Q: What does r2SCAN meta-GGA give for GaAlN2 (space group R3m, no. 160) (uniaxial [11-20] strain of -1%)?
A: The lattice constant a is 3.138 Å, the length of lattice vector c is 15.39 Å, the theoretical density is 4.767 g cm⁻³, the mean nearest-neighbor separation is 1.899 Å, the distance from nitrogen to the closest atom in its first coordination shell is 1.882 Å and the maximum first-shell bond length around nitrogen is 1.960 Å.

Q: What does r2SCAN meta-GGA give for Sr2MgSb2 (space group Cmc2_1, no. 36)?
A: The ΔEf is -1.1 eV/atom.

Q: What does PET-OMAD-S (machine-learned potential) give for Mg3ZnSi2O8 (space group R-3m, no. 166)?
A: The elastic stiffness constant C44 is 92.45 GPa, the Poisson's ratio (Voigt–Reuss–Hill average) is 0.277, the vL (polycrystal) is 8.786 km s⁻¹, the polycrystalline shear wave velocity is 4.878 km s⁻¹ and the Debye temperature from elastic constants is 763.7 K.

Task: estimate the HISS result for SrCaZnGa (space group Amm2, no. 38).
Answer: calculated electronic band gap 0.0 eV

Q: What does HSE06+D3 give for ScBr2Cl (space group C2/m, no. 12)?
A: The cell volume per atom is 31 Å3/atom.

Task: estimate the SevenNet-0 (machine-learned potential) result for Mg2Hg5Se2Te5 (space group R3m).
Answer: Voigt–Reuss–Hill shear modulus 9.80 GPa, VRH-averaged elastic modulus E 26.98 GPa, elastic stiffness constant C11 50.80 GPa, elastic stiffness constant C12 29.27 GPa, elastic stiffness constant C13 27.39 GPa and elastic stiffness constant C33 58.42 GPa

Task: estimate the optB88-vdW result for TeSe3 (space group R-3c) (remark: doubtful).
Answer: density of states within about 0.2 eV of the Fermi energy 0.564 states/eV per atom

Q: What does r2SCAN meta-GGA give for hexagonal Ta2N (space group P-31m, no. 162)?
A: The lattice constant a is 5.290 Å, the length of lattice vector c is 4.932 Å, the theoretical density is 15.66 g cm⁻³, the mean nearest-neighbor separation is 2.146 Å and the mean bond length at the Ta site for 3-fold coordination is 2.155 Å.
In experiments on it, a = 5.285, c = 4.919 Å. In experiments on Ta2N (hexagonal, P63/mmc), the density is 15.86 g/cm³ (theoretical (X-ray) density).

Task: estimate the HSE06 hybrid DFT result for CsCaBr2Cl (space group Cmmm) (remark: doubtful: it includes the strain energy of another functional's geometry).
Answer: excess enthalpy over a mechanical mixture of P4/mbm CsCaCl3 and P4/mbm CsCaBr3 1.583 meV/atom

Task: estimate the r²SCAN+D4 result for Al7GaC2O8 (space group Cm, no. 8) (remark: doubtful: it includes the strain energy of another functional's geometry).
Answer: excess enthalpy over a mechanical mixture of Cmc21 Al4CO4 and Cmc21 Ga4CO4 1.383 meV/atom

Task: estimate the r²SCAN+rVV10 result for KRbSnCl6 (space group P3m1).
Answer: cell volume per atom 27 Å3/atom

Task: estimate the BEEF-vdW result for L12 Pt3Pb.
Answer: lowest optical phonon frequency at Γ (imaginary shown as negative) 76.10 cm^-1